DFT results

PET-OMAD-S (machine-learned potential) predicts that orthorhombic AuCuPdSn (Ama2, #40) has a formation energy from the elements of -0.22 eV/atom.

vdW-DF-C09 gives monoclinic Rb4TiVF10 (C2/m, #12) a highest spin magnetic moment among all atomic sites of 2.093 Bohr magnetons.

MACE-MPA-0 (machine-learned potential) predicts that YSc2GaN4 (P1) (Cm order with 54% unlike pairs) has a volume of 12.1 Å³/atom.

r²SCAN predicts that orthorhombic RbNbS3 (Amm2, #38) (using the KNbS3 cell parameters) (remark: doubtful: it relaxed to a cell whose proportions differ from the given one's by over 8%) has a computed bandgap energy of 0.90 eV.

rVV10 gives monoclinic C4H10F4GeS2 (P2_1/c, #14) (at p = 3 GPa) (remark: without LO-TO splitting) a maximum zone-center phonon frequency (no LO-TO splitting) of 3125 cm-1.

HSE06+BSE predicts that monoclinic Na2BaSrB2O6 (Cm, #8) (biaxially strained by -1% in the (100) plane) has an Eb (lowest direct exciton) of 0.783 eV and a n(589 nm) with excitonic effects of 1.811.

Measurements on Ga2SeTe2 (defect zincblende, vacancies without long-range order, F-43m) find a band gap of 1.27 eV (optical transmission and reflectance). M06 gives orthorhombic Ga2SeTe2 (Imm2, #44) a computed minimum vertical band gap of 2.579 eV.

r2SCAN0 gives monoclinic Bi4In4Se8TeS3 (Pm, #6) a computed minimum vertical band gap of 1.692 eV.

r²SCAN gives trigonal TlPbSbBr6 (P312, #149) a volume of 38.7 Å³/atom.

mBEEF predicts that monoclinic BeCd2Te2Se (Cm, #8) (remark: doubtful: it includes the strain energy of another functional's geometry) has a formation energy from the elements of -0.46 eV/atom.

HSE06 gives orthorhombic Nb3W3Mo2 (Cmm2, #35) a density of electronic states g(E) within roughly 0.2 eV on either side of the Fermi level of 0.473 states/eV per atom.

LDA predicts that AgFeRh4Al2 (P4/mmm) has a density of electronic states g(E) within roughly 0.2 eV on either side of the Fermi level of 0.514 states/eV per atom, a DOS spin polarization near EF of -3.55 % and a highest spin magnetic moment among all atomic sites of 3.081 Bohr magnetons.

HSE06 predicts that rhombohedral CsZnCdBO3Cl2 (R3, #146) (at p = 0.5 GPa) has a lattice parameter a of 5.141 Å, a c-axis length of 29.28 Å, a D_calc of 3.273 g cm⁻³ and a ⟨dNN⟩ of 1.976 Å.

HSE06 gives cubic La3FeIn (Pm-3m, #221) a computed bandgap energy of 0.00 eV.

HSE06 predicts that orthorhombic lead hexafluorozirconate (Cmme, #67) has an absorption edge at α = 10 μm⁻¹ of 7.040 eV, an optical reflectance for 589 nm light of 6.328 %, a refractive index at 589 nm of 1.672, an imaginary part of the refractive index at 589 nm of 0.000, a refractive index at 193 nm of 1.995 and an imaginary part of the refractive index at 193 nm of 0.000.

r²SCAN predicts that monoclinic SrYGa8 (C2/m, #12) (remark: doubtful: it includes the strain energy of another functional's geometry) has a formation energy from the elements of -0.44 eV/atom.

PBEsol predicts that hexagonal Sc3O (P6_322, #182) has a density of electronic states g(E) within roughly 0.2 eV on either side of the Fermi level of 1.413 states/eV per atom.

WC gives cubic ScAgZn2 (Fm-3m, #225) a density of electronic states g(E) within roughly 0.2 eV on either side of the Fermi level of 0.363 states/eV per atom and an average Fermi velocity of 6.004 10⁵ m/s.

HSE06 gives monoclinic Bi2TaNbO8 (P2/c, #13) (using the Bi2TaVO8 cell parameters) a computed bandgap energy of 3.82 eV.

rev-vdW-DF2 predicts that triclinic Hf2ZrSnS8 (P1, #1) (ordered variant in P1) has a formation energy from the elements of -1.39 eV/atom.

EAM (force field) gives Ag5Au3 (P2/m) a softest optical mode frequency at q = 0 (negative if unstable) of 57.04 cm-1.

PBEsol predicts that orthorhombic Cu2HgSnTe4 (Ama2, #40) has a formation energy from the elements of -0.10 eV/atom.

PET-OMat-S (machine-learned potential) predicts that Ag2MnGeSe4 (I-42m) has a softest optical mode frequency at q = 0 (negative if unstable) of 39.81 cm-1.

HSE06 predicts that monoclinic C6H14N8NiO2 (P2_1/c, #14) has a computed bandgap energy of 2.92 eV.